DFT results

| Crystal | Space group | Case | Theory | Remark | Result | expt. |
|---|---|---|---|---|---|---|
| Ag3 Al3 Cu1 | I4mm | - | r2SCAN+rVV10 | - | mean density of states in a window of roughly ±0.4 eV centred on E_F 0.253 states/eV per atom | - |
| Al5 Co2 | P63/mmc | point defect Ni_Co (6-fold site), 1 in 8 | OFR2 | - | mean density of states in a window of roughly ±0.4 eV centred on E_F 0.275 states/eV per atom | - |
| L10 VIr | - | point defect Nb_V, 1 in 16 | r2SCAN | - | mean density of states in a window of roughly ±0.4 eV centred on E_F 0.988 states/eV per atom | - |
| Ag2 In3 Sn2 | C2/m | (1 0 0) face, 8.3 Å film | PBEsol | doubtful | mean density of states in a window of roughly ±0.2 eV centred on E_F 0.391 states/eV per atom | - |
| Ag1 Sc1 Zn2 | F-43m | (1 1 0) face, 11.3 Å film | r2SCAN | - | E_surf 1.27 J/m² | - |
| Ba1 Pd1 Sn1 | P213 | (1 1 0) face, 10.0 Å film | PBEsol | - | workfunction 2.79 eV | - |
| D019 Ni3Al | - | - | EAM (force field) | - | volume per atom 11.0 Å³ per atom | - |
| Co7 Cu1 Ni2 | P3m1 | - | MVS | - | mean density of states in a window of roughly ±0.4 eV centred on E_F 0.843 states/eV per atom; spin polarization near the Fermi level -69.75 %; maximum site-projected spin moment 1.871 Bohr magnetons | - |
| Bi3 Sr5 | P63/mcm | point defect Pb_Bi, 1 in 12 | HSE06 | - | substitutional energy 0.93 eV | - |
| Al4 As1 Ga1 Sb4 | Imm2 | (0 1 0) face, 10.7 Å film | r2SCAN+rVV10 | - | electron affinity 4.17 eV | - |
| orthorhombic ZnSiN2 | - | point defect In_Zn, 1 in 8 | HSE06 | doubtful: it includes the strain energy of another functional's geometry | substitutional energy 3.46 eV | - |
| orthorhombic SrSnO3 | Pnma | - | mTASK | - | computed widest band gap in the vicinity of the Fermi level 3.462 eV; computed energy of the lowest unoccupied state relative to the highest occupied state 3.462 eV | band gap 3.9 eV (powder, 295 K, UV-Vis-NIR reflectance) |
| Ba2Mg2SiGe | Pmc21 | - | HSE06 | doubtful: it includes the strain energy of another functional's geometry | excess enthalpy over a mechanical mixture of Pnma BaMgSi and Pnma BaMgGe 0.010 meV atom⁻¹ | - |
| Cd1 Mg1 S1 Se1 Te2 Zn2 | P1 | - | vdW-DF2 | doubtful: it includes the strain energy of another functional's geometry | excess enthalpy over a mechanical mixture of P-4 Zn2Cd2SSeTe2 and P-4 Mg2Zn2SSeTe2 -0.150 meV atom⁻¹ | - |
| Mg2PdAu6 | C2/m | Cd substituting for Mg, 1 in 8 | optPBE-vdW | - | mean density of states in a window of roughly ±0.4 eV centred on E_F 0.293 states/eV per atom | - |
| Fe2 Pd1 Pt1 | P4/mmm | (1 1 0) face, 3.8 Å film | r2SCAN | doubtful: it includes the strain energy of another functional's geometry | E_surf 2.06 J/m² | - |
| Al1 Co3 Nb2 | P63/mmc | - | r2SCAN | - | ΔH_f -0.20 eV/atom | - |
| Co2 Ni3 Pd2 | Imm2 | (1 0 0) face, 6.4 Å film | LDA | doubtful: it includes the strain energy of another functional's geometry | E_surf 2.78 J/m² | - |
| MoIn2SbO8 | Cmmm | neutral O vacancy (next to 1 Mo), 24-atom cell | r2SCAN | not the ground state | M_tot per cell 2 Bohr magnetons; maximum site-projected spin moment 0.570 Bohr magnetons | - |
| Ca1 In9 Sc2 | P4/mmm | neutral point defect Ca_Sc, 24-atom cell, from the pure elements | HSE06 | doubtful: it includes the strain energy of another functional's geometry | defect formation energy 0.19 eV | - |
| F5 Rb2 Sb1 | Cmcm | point defect Mg_Sb, 1 in 4 | PBEsol | - | substitutional energy -1.69 eV | - |
| Pd2 Si2 Zr1 | Cmc21 | (0 1 0) face, 11.2 Å film | r2SCAN | - | workfunction 4.34 eV | - |
| B1 Pd3 | P6322 | - | r2SCAN | - | c33 230.2 GPa; c44 56.25 GPa; Hill-averaged Poisson ratio 0.383; speed of sound (longitudinal, polycrystalline) 4.915 km/s; polycrystalline shear wave velocity 2.142 km/s; elastic-constant Debye temperature T_D 303.8 K | - |
| Nb5 P8 Ta3 | P1 | neutral point defect Nb_Ta (site 2 of 2), 32-atom cell | r2SCAN | - | average nearest-neighbor outward relaxation at the defect site 0.004 Å; maximum displacement of a host atom from its unrelaxed position 0.007 Å | - |
| Cd1 Mg4 Te6 Zn1 | Cm | - | r2SCAN | - | crystallographic density D_x 4.349 g/cm³; ⟨d_NN⟩ 2.752 Å; lattice parameter a 23.62 Å; b-axis length 4.532 Å; c lattice constant 7.423 Å; lattice parameter β (conventional cell) 90.03 deg | - |
| SnZnS2 | Cm | sheet, 2 layers | r2SCAN+D3(BJ) | doubtful | electron affinity 4.07 eV | - |
| N8 Nb3 Ti5 | P-1 | substitutional vanadium on the niobium site (site 1 of 2), 1 in 6 | r2SCAN | - | mean density of states in a window of roughly ±0.4 eV centred on E_F 0.432 states/eV per atom; spin polarization near the Fermi level 3.30 %; M_tot per cell 1.385 Bohr magnetons; maximum site-projected spin moment 1.580 Bohr magnetons | - |
| Zr5Sc3Si | Fmm2 | - | MACE-MPA-0 (machine-learned potential) | - | ΔH_f -0.13 eV/atom | - |
| Cu3 Si1 | Pm-3m | - | PBEsol | - | ΔH_f -0.09 eV/atom | Cu3 Si1 (phase not stated): formation enthalpy -13.6 kJ/mol |
| chalcopyrite CuGaS2 | - | point defect I_S, 1 in 16 | LDA | doubtful: it includes the strain energy of another functional's geometry | substitutional energy 2.25 eV | - |
| P2 Pd8 Zn3 | Cmmm | (0 1 0) face, 12.7 Å film | PBEsol | - | E_surf 1.51 J/m² | - |
| Al2 Ge2 Tb1 | P-3m1 | - | PBEsol+SOC | - | net magnetic moment μ 1.14 μB per atom | - |